First-principles data

crystal & space group & system & experiment & method & remark & result \\
\hline
ordered Zr₀.₅Ti₀.₅Pb & Pmma & uniaxial [100] strain of +1% & - & GGA-PBE & doubtful & energy relative to the unstrained cell 0.475 meV/atom; uniaxial stress, positive in tension 0.619 GPa \\
PtCoW₂ & Pmm2 & under 8 GPa pressure & - & DFT-LDA & - & volume 13.4 Å³/atom \\
vanadium(IV) oxide & P3̄m1 & - & - & DFT-LDA & - & density of states within about 0.2 eV of the Fermi level 0.604 states/eV per atom; mean Fermi velocity 1.357 10⁵ m/s; spin polarisation near the Fermi level 92.81 %; largest spin moment on one atom 0.927 μB \\
Fe2AsBr & R-3m & on the lattice of Fe2PBr & - & GGA-PBEsol & - & mean Fermi velocity 1.461 10⁵ m/s; largest spin moment on one atom 1.015 μB \\
Cd₂CaP₂ & P3̄m1 & (0001) biaxial strain, ε = +2% & unstrained Cd2CaP2 (P-3m1): volume 22.28 Å³/atom (diffraction) & PET-OMat-S (machine-learned potential) & - & volume 23.4 Å³/atom \\
Al₂InYN₄ & R3m & - & - & LAK & - & hole mass (harmonic mean over directions) 0.715 m_e \\
SnNiCsF₇ & Cmcm & - & - & PBE+U & - & largest spin moment on one atom 1.850 μB \\
Co₆TaTi & P4/mmm & +3.38% [110]/[001] shear strain & - & DFT-LDA & - & mean distance to the nearest neighbour 2.449 Å; shortest distance from Ta to its first shell of neighbours 2.489 Å; longest distance from Ta to its first shell of neighbours 2.544 Å \\
NiBaS₂ & P4/nmm & uniaxial [110] strain of -1% & unstrained NiBaS2 (P4/nmm): volume 21.82 Å³/atom (diffraction) & PET-MAD-S 1.6 (machine-learned potential) & - & volume 21.5 Å³/atom \\
BaSiCS & - & sheet & - & GGA-PBEsol & - & mean distance to the nearest neighbour 2.085 Å; height between the outermost atoms 4.179 Å; lattice constant a 3.686 Å \\
Ga₄In₄S₃Se₅ & P3m1 & +2.25% [11̄00]/[0001] shear strain & - & RPBE+D3 & - & mean electron effective mass 0.14 m_e \\
Ge4Sn & I-4m2 & - & - & PET-MAD-S 1.6 (machine-learned potential) & - & bulk modulus 55 GPa \\
ZnPbTe₂ & - & sheet & - & revPBE+D3(BJ) & doubtful & electron affinity 3.79 eV \\
ordered MgSe₀.₂₅Te₀.₇₅ & Cm & ε_biax = +3% in the (001) plane, all other strains zero & - & PET-OMAD-S (machine-learned potential) & - & energy relative to the unstrained cell 13.43 meV/atom; mean in-plane stress, positive in tension 2.177 GPa \\
NbInS2 & P-6m2 & - & - & GGA-PBEsol & doubtful & mean Fermi velocity 4.461 10⁵ m/s \\
calcium selenate & F4̄3m & - & - & revPBE+D3(BJ) & - & volume 17.6 Å³/atom \\
ReMo₃S₈ & Imm2 & - & - & r²SCAN+D3(BJ) & - & formation energy -0.89 eV/atom \\
Pb4SSe2Te & C2/m & -1% uniaxial strain along [010] & - & GGA-PBEsol & doubtful: the gap is so narrow that the bands may be inverted & hole mass (harmonic mean over directions) 0.107 m_e \\
TaAl₂PO₈ & P2 & - & - & r²SCAN & - & formation energy -2.86 eV/atom \\
Pb₃CoBa₅O₁₂ & Cm & - & - & PBE+U & - & volume 17.8 Å³/atom \\
Zn₃S₂Se & P3m1 & - & - & PBE+D3(BJ) & - & hole mass (harmonic mean over directions) 0.324 m_e \\
PtNiF₆ & R3̄ & (0001) biaxial strain, ε = +1.5% & unstrained PtNiF6 (R-3): volume 12.00 Å³/atom (diffraction) & PET-OMat-S (machine-learned potential) & - & volume 13.0 Å³/atom \\
wurtzite CdTe & P63mc & started as Cmc21 & CdTe (F-43m): bulk modulus 42.1 GPa & GGA-PBEsol & - & bulk modulus 42 GPa \\
MnFCl & F4̄3m & - & - & PBE+U & not the ground state & net magnetic moment 1.67 μB/atom \\
ReSSe & - & sheet & - & DFT-LDA & - & density of states within about 0.2 eV of the Fermi level 0.268 states/eV per atom \\
InCo₆AlN₂ & P4/mmm & - & - & GGA-PBEsol & - & volume 10.4 Å³/atom \\
AlYN₂ & P3m1 & (0001) biaxial strain, ε = -2.4% & - & HSE & - & theoretical smallest direct gap 3.609 eV \\
ordered Mg₀.₅Zn₀.₅Se & P4̄m2 & ε_biax = +1% in the (100) plane, all other strains zero & - & LAK & - & hole mass (harmonic mean over directions) 0.452 m_e; energy relative to the unstrained cell 2.177 meV/atom; mean in-plane stress, positive in tension 1.337 GPa \\
Ge₂Ga₂S₅ & P3̄m1 & - & - & MS2 & - & density of states within about 0.2 eV of the Fermi level 0.072 states/eV per atom \\
germanium carbide & - & sheet, uniaxial ε = +1.6% along the shortest lattice translation & - & GFN1-xTB (tight binding) & without LO-TO splitting & highest zone-center phonon frequency 788 cm-1 \\
SnCu₂Ag & Amm2 & ε_biax = +1.5% in the (100) plane, all other strains zero & - & GGA-PBEsol & doubtful & mean in-plane stress, positive in tension 3.181 GPa \\
CoNi2Si6 & I4/mmm & - & - & PW91 & doubtful: it includes the strain energy of another functional's geometry & formation energy -0.37 eV/atom \\